Computed values

## vanadium tantalum titanium nitride (VTa₂TiN₄) (space group P3m1)
MACE-MPA-0 (machine-learned potential) results
volume: 10.1 Å³ per atom

## CO2-III (space group Cmce)
rVV10 results
hole mass (harmonic mean over directions): 2.691 m_e

## calcium lead bismuth oxide (Ca₂PbBiO₆) (space group R3), (101̄0) biaxial strain, ε∥ = -1.5%, ε⊥ = 0
r2SCAN meta-GGA results
density of states within about 0.2 eV of the Fermi level: 0.185 states/eV per atom
energy relative to the unstrained cell: 6.115 meV/atom
mean in-plane stress, positive in tension: -4.167 GPa

## intermetallic MnAgCuAl (space group F4̄3m), (001)-plane biaxial strain: +2%
r2SCAN meta-GGA results
density of states within about 0.2 eV of the Fermi level: 0.336 states/eV per atom
mean Fermi velocity: 8.259 10⁵ m/s
spin polarisation near the Fermi level: -21.37 %
largest spin moment on one atom: 3.892 μB
energy relative to the unstrained cell: 1.428 meV/atom
mean in-plane stress, positive in tension: 0.964 GPa

## FeCo3Au3 (space group Cm), -1.5% uniaxial strain along [100]
r2SCAN meta-GGA results
magnetic moment: 1.26 μB per atom

## intermetallic Co₁₂Ag₃Pd (space group P6̄m2)
r2SCAN meta-GGA results
remark: doubtful: it includes the strain energy of another functional's geometry
formation energy: 0.23 eV per atom

## TiMnAu4Zn2 (space group P4/mmm)
DFT-LDA results
density of states within about 0.2 eV of the Fermi level: 0.592 states/eV per atom
spin polarisation near the Fermi level: -4.43 %
largest spin moment on one atom: 3.965 μB

## Ti2InGe (space group P4/mmm)
TPSS results
volume: 16.9 Å³ per atom

## Lu₂CCl₂ (space group R3̄m), +2% [11̄00] uniaxial strain
r2SCAN meta-GGA results
hole mass (harmonic mean over directions): 1.003 m_e

## cubic perovskite TiLaO₃
r2SCAN meta-GGA results
remark: without LO-TO splitting
highest zone-center phonon: 633 cm⁻¹
lab value: TiLaO3 (Pnma): highest zone-centre phonon 655 cm⁻¹ (300 K, polarized micro-Raman)

## barium indium oxide (space group C2/m)
GGA-PBEsol results
volume: 16.9 Å³ per atom
lab value: Ba2In2O5 (Ima2): volume 16.97 Å³/atom (diffraction)

## Ga₂InB₃N₆ (space group P6̄2m)
r2SCAN+D3(BJ) results
remark: doubtful
hole mass (harmonic mean over directions): 0.440 m_e

## copper magnesium germanide (Cu₆MgGe) (space group Cmmm), ordered P4/mmm structure
r2SCAN meta-GGA results
density of states within about 0.4 eV of the Fermi level: 0.281 states/eV per atom

## RbGeBi (space group P63mc)
GGA-PBEsol results
lowest optical phonon at the zone centre (negative if imaginary): 24.25 cm⁻¹

## MnFe2Cd (space group P4/mmm)
HSE06 hybrid DFT results
volume: 15.7 Å³ per atom

## YGaO3 (space group Pm-3m)
mBJ results
computed smallest direct gap: 4.536 eV